Crystal  Space group  System  measured  Theory  Remark  Result
CuSiO₃ (copper metasilicate)  Pmma, No. 51  Mo(Si) defect, substituted fraction x = 1/8  undoped CuSiO3 (dehydrated dioptase, R-3): band gap 3.52 eV (powder, 300 K, UV-VIS reflectance)  SCAN+rVV10  not the ground state  calculated widest gap near the Fermi level 1.262 eV; calculated gap between filled and empty levels 0.158 eV
GaAl₂N₃  I-4m2, No. 119  neutral Vac(N) defect (next to 2 Al and 2 Ga), calculated in a cell of 54 atoms  GaAl2N3 (alloy, P63mc): band gap 4.87 eV (film, optical transmittance and reflectance)  HSE06 hybrid DFT  -  calculated widest gap near the Fermi level 3.176 eV; calculated gap between filled and empty levels 0.000 eV
BiTaO4  P-1  -  band gap 3.06 eV (powder, UV-vis diffuse reflectance)  HSE06 hybrid DFT  -  calculated widest gap near the Fermi level 4.079 eV; calculated gap between filled and empty levels 4.079 eV
Na₂CdSnO₄  P2/m, No. 10  neutral Na(Sn) defect, calculated in a cell of 32 atoms  -  HSE06 hybrid DFT  -  calculated widest gap near the Fermi level 2.101 eV; calculated gap between filled and empty levels 0.000 eV; net spin moment of the cell 3 μB; largest spin moment on one atom 0.610 μB